Computed values

We ran DFT-r2SCAN on Y2MoO5 in C2/m and found that its calculated band gap is 0.28 eV.
When Na2CuVSe4 in C2 is calculated with DD-r2SCANH with spin-orbit coupling, the calculated band gap is 1.95 eV.
When Ag2Zr(SeO3)2F2 in Cmce is calculated with DFT-HSE06, the calculated band gap is 4.05 eV. Experimentally, Ag2Zr(SeO3)2F2 (Cmce) has a band gap of 3.12 eV (powder, 295 K, diffuse reflectance).
When Li4ScHf2N5 in P21/m is calculated with DFT-r2SCAN, the calculated band gap is 1.78 eV.
When Gd2MgSiO6 in P2_1/c is calculated with DFT-HSE06, the calculated band gap is 6.92 eV.
We ran DFT-HSE06 on CuV3O9 in C2/c and found that its calculated band gap is 2.24 eV.
When YCuMg2S4 in Cmcm is calculated with DFT-r2SCAN, the calculated band gap is 1.56 eV.
We ran DFT-HSE06 on SrBi2O6 in P-31m and found that its calculated band gap is 2.77 eV. As measured, it has an optical gap of 2.0 eV (diffuse reflectance).
We ran DFT-HSE06 on Nd7VO4Se8 in Pbam (remark: 4f levels left out) and found that its calculated band gap is 2.29 eV.
We ran DFT-PBEsol on Ta3Ir12Ge2 in C222 and found that its calculated band gap is 0.00 eV.
When Cu3AuTiTe4 in P-43m is calculated with r2SCANh, the calculated band gap is 1.41 eV.
When ScZr2Cu2 in I4/mmm is calculated with DFT-PBEsol, the calculated band gap is 0.00 eV.
We ran DFT-HSE06 on KBa6TiRu4O18 in P-3m1 and found that its calculated band gap is 0.00 eV.
When GeSi3O7 in P3_2 is calculated with DFT-HSE06, the calculated band gap is 2.63 eV.
When K2Zn3O4 in C2/c is calculated with DFT-HSE06, the calculated band gap is 3.12 eV.
We ran G0W0 with spin-orbit coupling on ZrWMoO8 in P2_1 and found that its calculated band gap is 3.17 eV.
We ran DD-RSH-CAM with spin-orbit coupling on spinel CdIn2Se4 in Fd-3m and found that its calculated band gap is 1.39 eV. In the lab, CdIn2Se4 (P-42m) shows a band gap of 1.55 eV (photocurrent spectral response in a photoelectrochemical cell).
When Ca4ScGaAl2O10 in P2_1/c is calculated with DFT-HSE06, the calculated band gap is 5.28 eV.
We ran DFT-HSE06 on olivine-type CaMgGeO4 and found that its calculated band gap is 5.56 eV.
We ran DD-r2SCANH with spin-orbit coupling on Ta3O7Br in Cmcm and found that its calculated band gap is 3.45 eV.
We ran DFT-HSE06 on Bi4O4Se3 in Amm2 and found that its calculated band gap is 1.27 eV.
We ran DFT-r2SCAN on Y2NiSi3 in C222_1 and found that its calculated band gap is 0.00 eV.
We ran r2SCAN0 on Cs15Ca16CrI16Br32 in Fmm2 and found that its calculated band gap is 4.29 eV.
When K5AgP2 in P63/mmc is calculated with DFT-HSE06, the calculated band gap is 1.13 eV.